Computed values

CuCdScS3 (Cm) was studied in DFT (r2SCAN), where its atomic volume equals 22.3 Å³ per atom.
Mg6IrRh2Cu3 (C2/m) (at 6 GPa) was studied in DFT (PBEsol), where its atomic volume equals 14.0 Å³ per atom.
Within r²SCAN+rVV10, fluorite-type CoSi2 (Fm-3m) (+1% biaxial strain in the (111) plane) is found to have an atomic volume of 12.6 Å³ per atom. When unstrained CoSi2 (Fm-3m) is measured, the volume is 12.87 Å³/atom (diffraction).
AlAsSiO (P4/nmm) was studied in DFT (PBEsol), where its atomic volume equals 16.1 Å³ per atom.
Within DFT (PBEsol), LiMgTlF4 (I4mm) is found to have an atomic volume of 15.3 Å³ per atom.
Within DFT (LDA), CoPS (Pmn21) is found to have an atomic volume of 12.8 Å³ per atom.
Within DFT (PBEsol), RbKPdH2 (I4mm) is found to have an atomic volume of 21.4 Å³ per atom.
Ga5NAs4 (I-4) was studied in DFT (r2SCAN), where its atomic volume equals 19.9 Å³ per atom.